{"compound": "Ga6AuLa", "space_group": "P4/mmm, No. 123", "system": "biaxial ε∥ = +1.5%, (001) plane", "method": "r2SCAN", "a [Å]": 4.584, "lattice parameter c [Å]": 7.622, "ρ_calc [g/cm3]": 7.821, "average nearest-neighbor distance ⟨dNN⟩ [Å]": 2.666, "shortest La–X distance (X in the first shell) [Å]": 3.365, "maximum first-shell La–neighbour separation r_max [Å]": 3.462}
{"compound": "Ni7Fe3", "space_group": "C2/m, No. 12", "system": "biaxial ε∥ = +3%, (001) plane", "method": "MEAM (force field)", "V/N [Å3/atom]": 11.7}
{"compound": "CaSb", "space_group": "P63/mmc, No. 194", "system": "biaxial ε∥ = +3%, (0001) plane", "method": "HSE06", "V/N [Å3/atom]": 34.2}
{"compound": "GaCdMn2", "space_group": "P4/mmm, No. 123", "method": "SevenNet-l3i5 (machine-learned potential)", "V/N [Å3/atom]": 15.5}
{"compound": "Al6WTi", "space_group": "C2/m, No. 12", "method": "PET-OMat-S (machine-learned potential)", "V/N [Å3/atom]": 15.4}
{"compound": "HgCN2", "space_group": "R-3m", "method": "PBEsol", "calculated energy gap [eV]": 0.78}
{"compound": "Sn3CuAgAu7", "space_group": "Imm2, No. 44", "method": "BLYP", "remark": "doubtful: it includes the strain energy of another functional's geometry", "formation energy [eV/atom]": 0.13}
{"compound": "Sr2OTe", "space_group": "P4/nmm, No. 129", "method": "PBEsol", "hole conductivity effective mass (directional harmonic mean) [m_e]": 0.611, "median optical excitation energy [eV]": 5.301}
{"compound": "LiS", "space_group": "P63/mmc, No. 194", "method": "r2SCAN+D3(BJ)", "formation energy [eV/atom]": -1.16}
{"compound": "ordered Ba0.5Sr0.5Al2S2Se2", "space_group": "C222, No. 21", "method": "HSE06", "calculated minimum vertical band gap [eV]": 4.399}
{"compound": "GeSi5", "space_group": "P3m1, No. 156", "method": "GFN1-xTB (tight binding)", "V/N [Å3/atom]": 22.4}
{"compound": "BaCuO6I", "space_group": "P312", "method": "r2SCAN", "a [Å]": 5.182, "lattice parameter c [Å]": 5.754, "ρ_calc [g/cm3]": 5.258, "average nearest-neighbor distance ⟨dNN⟩ [Å]": 1.984}
{"compound": "Co3C", "space_group": "R-3c", "method": "PET-OMat-S (machine-learned potential)", "elastic stiffness constant C44 [GPa]": 83.85, "Poisson's ratio from the Hill-averaged bulk and shear moduli": 0.336, "vL (polycrystal) [km s⁻¹]": 6.254, "transverse acoustic velocity vT in polycrystalline form [km s⁻¹]": 3.110, "Debye temperature ΘD from the average sound velocity [K]": 488.3}
{"compound": "TiRuAl2", "space_group": "F-43m", "system": "+2.25% biaxial strain in the (111) plane, other dimensions held", "method": "ωB97X", "calculated energy gap [eV]": 4.31}
{"compound": "PtRb2F5", "space_group": "P4/mmm, No. 123", "method": "PBEsol", "mean density of states in a window of roughly ±0.2 eV centred on EF [states/eV per atom]": 0.058}
{"compound": "ordered Zn0.75Hg0.25Se", "space_group": "Pmm2, No. 25", "system": "Pm site ordering", "method": "PBEsol+D3(BJ)", "remark": "doubtful: it includes the strain energy of another functional's geometry", "ΔE vs. Pmm2 order [meV/atom]": 0.024}
{"compound": "ordered ZnSe0.125Te0.875", "space_group": "Pmm2, No. 25", "method": "PBEsol", "remark": "doubtful", "extinction coefficient κ (λ = 589 nm)": 0.247, "extinction coefficient κ (λ = 193 nm)": 2.529}
{"compound": "ordered Cd0.5Hg0.5S0.25Te0.75", "space_group": "P3m1, No. 156", "system": "biaxial ε∥ = -1%, (0001) plane", "method": "Stillinger-Weber (force field)", "V/N [Å3/atom]": 31.0}
{"compound": "ZnSeO4", "space_group": "I41/a, No. 88", "system": "lattice fixed to that of ZnMoO4", "method": "HSE06", "calculated minimum vertical band gap [eV]": 3.509}
{"compound": "Ag5SbS4", "space_group": "C2/m, No. 12", "system": "[100] axis strained by +2%, remaining dimensions unchanged", "method": "MACE-MPA-0 (machine-learned potential)", "strain-induced change in total energy [meV/atom]": 2.063, "uniaxial stress (tension positive) [GPa]": 1.568}
{"compound": "NiMoO4", "space_group": "Cmcm", "system": "spins parallel", "expt.": "NiMoO4 (C2/m): band gap = 2.2 eV", "method": "HSE06", "calculated energy gap [eV]": 3.82}
{"compound": "alpha-HgS", "expt.": "bulk modulus = 19.4 GPa (powder, high-pressure X-ray diffraction to 20 GPa)", "method": "r2SCAN+D3(BJ)", "incompressibility [GPa]": 23}
{"compound": "RhTa", "space_group": "Pm-3m, No. 221", "system": "lattice fixed to that of ScRh", "expt.": "unstrained RhTa (phase not stated): band gap = 0 eV (a metal, no gap)", "method": "HSE06", "calculated energy gap [eV]": 0.00}
{"compound": "TaS2", "space_group": "R-3m, No. 166", "system": "-2% strain applied along the [0001] axis", "expt.": "unstrained TaS2 (hexagonal, P63/mmc): density = 6.86 g/cm³; unstrained TaS2 (γ, C19 type, R-3m): a = 3.32 Å (X-ray diffraction)", "method": "r2SCAN+D3(BJ)", "a [Å]": 3.368, "lattice parameter c [Å]": 35.16, "ρ_calc [g/cm3]": 7.071, "average nearest-neighbor distance ⟨dNN⟩ [Å]": 2.463, "shortest S–X distance (X in the first shell) [Å]": 2.463, "maximum first-shell S–neighbour separation r_max [Å]": 2.464}
{"compound": "Ag2CuFr3As2", "space_group": "C2/m, No. 12", "method": "HSE06", "formation energy [eV/atom]": -0.34}
{"compound": "Co2Sb3", "space_group": "R-3c, No. 167", "system": "lattice fixed to that of Mo2Sb3", "method": "PBEsol+DMFT", "maximum PM-phase persistent d-shell moment [μ_B]": 0.224, "highest instantaneous on-site magnetic moment of the d electrons [μ_B]": 1.407, "QP mass enhancement": 1.354}
{"compound": "GeSeTe", "system": "2D form", "method": "PBEsol", "remark": "without LO-TO splitting", "highest phonon wavenumber at q = 0 (without LO–TO splitting) [1/cm]": 251}
{"compound": "RuCoNiCu2Al5", "space_group": "Amm2", "system": "-3.6% uniaxial strain along [001]", "method": "PBEsol", "magnetization M [μ_B/atom]": 0.00}
{"compound": "Nb2TaVGe2", "space_group": "Immm", "method": "optB88-vdW", "mean density of states in a window of roughly ±0.2 eV centred on EF [states/eV per atom]": 0.649}
{"compound": "NbHfSrLiO6", "space_group": "F-43m, No. 216", "method": "HSE06", "formation energy [eV/atom]": -3.04}
{"compound": "TlInB2O6", "space_group": "R-3", "system": "-3% biaxial strain in the (11-20) plane", "method": "LDA", "electron effective mass [m_e]": 0.49}
{"compound": "V15Cr", "space_group": "Cmmm", "method": "r2SCAN", "V/N [Å3/atom]": 13.1}